DFT (PBE) run on α-hafnium finished: cell length a = 3.202 Å, cell length c = 5.055 Å, crystallographic density Dx = 13.21 g/cc, average nearest-neighbor distance = 3.132 Å, shortest Hf–X distance (X any atom) = 3.132 Å; vs experiment: a = 3.197 Å (hcp (alpha), 300 K, synchrotron XRD), density 13.09 g/cm³ (alpha, hcp)
DFT (PBEsol) run on Al₄PAs₃ in #25, +3% (001) biaxial strain finished: cell length a = 4.099 Å, cell length b = 8.199 Å, cell length c = 5.445 Å, crystallographic density Dx = 3.300 g/cc, average nearest-neighbor distance = 2.440 Å, shortest As–neighbor distance in the first coordination shell = 2.474 Å
r2SCAN meta-GGA run on Ta₂Cl in #12 finished: cell length a = 4.980 Å, cell length b = 3.365 Å, cell length c = 6.435 Å, crystallographic density Dx = 12.27 g/cc, average nearest-neighbor distance = 2.608 Å, β (conventional cell) = 94.15 deg
DFT (PBEsol) run on Hf₂CoNi₃Si₄ in #21, uniaxial strain ∥ [100]: -1% finished: cell length a = 5.177 Å, cell length b = 9.674 Å, cell length c = 5.233 Å, crystallographic density Dx = 8.925 g/cc, average nearest-neighbor distance = 2.352 Å, shortest Co–neighbor distance in the first coordination shell = 2.230 Å
DFT (PBEsol) run on Ag₅Cl₄Br in #12, +1.5% (001) biaxial strain finished: cell length a = 13.05 Å, cell length b = 3.951 Å, cell length c = 9.284 Å, crystallographic density Dx = 6.061 g/cc, average nearest-neighbor distance = 2.693 Å, shortest Br–neighbor distance in the first coordination shell = 2.767 Å
DFT (PBEsol) run on CrTiHfN₃ in #156, uniaxial strain ∥ [0001]: +1.2% finished: cell length a = 3.055 Å, cell length c = 7.235 Å, crystallographic density Dx = 9.097 g/cc, average nearest-neighbor distance = 2.112 Å, shortest Cr–neighbor distance in the first coordination shell = 2.052 Å, longest Cr–neighbour distance in the first coordination sphere = 2.104 Å
DFT (PBEsol) run on Mn₃Ru₃In₂C₂ in #99 finished: cell length a = 4.018 Å, cell length c = 7.897 Å, crystallographic density Dx = 9.401 g/cc, average nearest-neighbor distance = 2.134 Å, shortest Ru–neighbor distance in the first coordination shell = 1.976 Å, longest Ru–neighbour distance in the first coordination sphere = 2.087 Å
PBE+D3(BJ) run on Sr₂CuO₂I₂ in #139, uniaxial strain ∥ [110]: -1.6% finished: cell length a = 4.008 Å, cell length c = 19.69 Å, crystallographic density Dx = 5.507 g/cc, average nearest-neighbor distance = 2.548 Å, shortest I–neighbor distance in the first coordination shell = 3.302 Å, longest I–neighbour distance in the first coordination sphere = 3.408 Å; vs experiment: unstrained Sr2CuO2I2 (I4/mmm): a = 4.03 Å (powder)
DFT (PBEsol) run on CoAuCu2Sn4 in P2/m finished: cell length a = 5.176 Å, cell length b = 4.089 Å, cell length c = 7.093 Å, crystallographic density Dx = 9.490 g/cc, average nearest-neighbor distance = 2.609 Å, β (conventional cell) = 90.47 deg
DFT (PBE) run on Mn₅CoSiAs₃ in #36 finished: cell length a = 3.621 Å, cell length b = 12.29 Å, cell length c = 12.06 Å
DFT (PBEsol) run on Pt₂Ni₅ in #166, spin-unpolarized finished: cell length a = 2.610 Å, cell length c = 42.61 Å, crystallographic density Dx = 13.54 g/cc, average nearest-neighbor distance = 2.469 Å
PBE+D3(BJ) run on VOF3 in Pnc2 finished: cell length a = 4.879 Å, cell length b = 4.922 Å, cell length c = 11.49 Å, crystallographic density Dx = 2.985 g/cc, average nearest-neighbor distance = 1.777 Å, shortest V–X distance (X any atom) = 1.721 Å; vs experiment: VOF3 (phase not stated): density 2.459 g/cm³ (293 K, pycnometry)
r2SCAN meta-GGA run on WSSe, 2D slab finished: cell length a = 3.248 Å, average nearest-neighbor distance = 2.455 Å, out-of-plane distance between the outermost atoms = 3.223 Å, shortest W–neighbor distance in the first coordination shell = 2.418 Å, longest W–neighbour distance in the first coordination sphere = 2.529 Å
DFT (PBEsol) run on Heusler Co₂MnGa finished: cell length a = 5.633 Å, crystallographic density Dx = 9.013 g/cc, average nearest-neighbor distance = 2.439 Å; vs experiment: a = 5.767 Å (Heusler)
PBE+D3(BJ) run on zinc silicon nitride in #160, pressurized to 3 GPa finished: cell length a = 3.043 Å, cell length c = 15.48 Å, crystallographic density Dx = 4.874 g/cc, average nearest-neighbor distance = 1.773 Å, shortest Si–neighbor distance in the first coordination shell = 1.645 Å, longest Si–neighbour distance in the first coordination sphere = 1.645 Å
DFT (PBEsol) run on chalcopyrite BeGeP₂ finished: cell length a = 5.174 Å, cell length c = 10.39 Å, crystallographic density Dx = 3.428 g/cc, average nearest-neighbor distance = 2.204 Å, shortest Ge–neighbor distance in the first coordination shell = 2.333 Å, longest Ge–neighbour distance in the first coordination sphere = 2.333 Å
r2SCAN meta-GGA run on Ti₃Al₃C₅ in #194, -1% (0001) biaxial strain finished: cell length a = 3.181 Å, cell length c = 26.33 Å, crystallographic density Dx = 4.097 g/cc, average nearest-neighbor distance = 2.039 Å, shortest Al–neighbor distance in the first coordination shell = 1.836 Å, longest Al–neighbour distance in the first coordination sphere = 2.042 Å
DFT (PBEsol) run on Bi₂RuFeO₆ in #146 (remark: not the ground state) finished: cell length a = 5.614 Å, cell length c = 13.30 Å, crystallographic density Dx = 9.205 g/cc, average nearest-neighbor distance = 2.067 Å
DFT (PBEsol) run on GaAlO₃ in #8, -0.75% (001) biaxial strain finished: cell length a = 11.98 Å, cell length b = 2.960 Å, cell length c = 5.748 Å, crystallographic density Dx = 4.856 g/cc, average nearest-neighbor distance = 1.824 Å, shortest O–neighbor distance in the first coordination shell = 1.778 Å
DFT (PBE) run on YSc₂N₃ in #139 finished: cell length a = 3.308 Å, cell length c = 13.93 Å, crystallographic density Dx = 4.811 g/cc, average nearest-neighbor distance = 2.233 Å
PBE+D3(BJ) run on Mo₄SSe₅Te₂ in #6 finished: cell length a = 5.740 Å, cell length b = 3.315 Å, cell length c = 12.90 Å, crystallographic density Dx = 7.213 g/cc, average nearest-neighbor distance = 2.529 Å, β (conventional cell) = 90.01 deg
DFT (PBEsol) run on chalcopyrite AGSe, -2.4% (001) biaxial strain finished: cell length a = 5.774 Å, cell length c = 11.49 Å, crystallographic density Dx = 5.819 g/cc, average nearest-neighbor distance = 2.459 Å, shortest Ga–neighbor distance in the first coordination shell = 2.420 Å, longest Ga–neighbour distance in the first coordination sphere = 2.420 Å; vs experiment: unstrained AgGaSe2 (chalcopyrite, I-42d): a = 5.985, c = 10.9 Å (298 K), density 5.84 g/cm³ (X-ray)
DFT (PBEsol) run on LiZrPt2 in Fm-3m, at 2 GPa finished: cell length a = 6.317 Å, crystallographic density Dx = 12.87 g/cc, average nearest-neighbor distance = 2.735 Å, shortest Zr–neighbor distance in the first coordination shell = 2.735 Å, longest Zr–neighbour distance in the first coordination sphere = 2.735 Å, relative volume change = -1.243 %
DFT (PBE) run on MnCoB₂ in #31, uniaxial strain ∥ [100]: +0.8% finished: cell length a = 3.046 Å, cell length b = 5.289 Å, cell length c = 4.005 Å, crystallographic density Dx = 6.975 g/cc, average nearest-neighbor distance = 1.971 Å, shortest Mn–neighbor distance in the first coordination shell = 2.128 Å